Simulation summary

DFT (PBEsol) gives Pd2MnGa (#225) a V/N of 14.2 Å³/atom.
SevenNet-l3i5 (machine-learned potential) predicts that PdCu6Ge (#187) has a V/N of 12.8 Å³/atom.
DFT (PBEsol) gives AgScTe2 (#122) a V/N of 32.5 Å³/atom.
r2SCAN+D3(BJ) gives HfSnSe2Te2 (#6) (biaxial ε_∥ = -1%, (001) plane) a V/N of 29.1 Å³/atom.
DFT (PBEsol) gives Sn4GeSi3 (Cm) a V/N of 27.2 Å³/atom.
DFT (PBEsol) predicts that YAu3Si2 (#191) has a V/N of 18.5 Å³/atom.
r2SCAN meta-GGA gives rock-salt LaSb a V/N of 35.3 Å³/atom. As measured, it has a volume of 33.93 Å³/atom (diffraction).
PET-MAD-S 1.6 (machine-learned potential) predicts that AgCuZnSiTe4 (#82) has a V/N of 28.3 Å³/atom.
HSE06 hybrid DFT predicts that NbPd (#129) has a V/N of 16.4 Å³/atom.
Stillinger-Weber (force field) predicts that Cd4Zn4Se7Te (P3m1) has a V/N of 25.7 Å³/atom.
PET-OMat-S (machine-learned potential) gives La2Au3Al4Ge (#115) (uniaxial [100] strain of -1%) a V/N of 20.9 Å³/atom.
r2SCAN+D3(BJ)-ATM predicts that C3H9ClSi (#11) has a V/N of 11.0 Å³/atom. As measured, it has a volume of 11.72 Å³/atom (157 K, diffraction).
DFT (PBEsol) gives Tl4CdHgSi2Se8 (#111) a V/N of 26.2 Å³/atom.
DFT (PBEsol) gives Fe6InSb (P4/mmm) (+1.2% biaxial strain in the (001) plane) a V/N of 13.2 Å³/atom.
DFT (PBEsol) predicts that Co5Ni (Cmmm) (+1.6% uniaxial strain along [100]) has a V/N of 10.4 Å³/atom.
r2SCAN meta-GGA predicts that Sr2TaO4 (#139) (uniaxial [100] strain of +3%) has a V/N of 14.9 Å³/atom.
MACE-MPA-0 (machine-learned potential) predicts that Ce2HfN2S2 (I4/mmm) has a V/N of 18.0 Å³/atom.
MACE-MPA-0 (machine-learned potential) predicts that B5PAs3Sb (#160) (biaxial ε_∥ = +1%, (0001) plane) has a V/N of 14.5 Å³/atom.
MACE-MPA-0 (machine-learned potential) predicts that PtCuAl2 (#44) has a V/N of 14.2 Å³/atom.
DFT-LDA predicts that HfAgCuAl (#216) has a V/N of 15.5 Å³/atom.
rev-vdW-DF2 predicts that CdSe (R-3m) has a V/N of 30.8 Å³/atom. In the lab, CdSe (P63mc) shows a volume of 28.05 Å³/atom (diffraction).
MACE-MPA-0+D3(BJ) (machine-learned potential) predicts that Hg7Se6Te (#160) (under 0.5 GPa) has a V/N of 30.2 Å³/atom.
PET-OMat-S (machine-learned potential) predicts that Hg2SeTe (#8) has a V/N of 33.9 Å³/atom.
r2SCAN50+SOC gives KLiCdSe2 (#12) a V/N of 27.6 Å³/atom.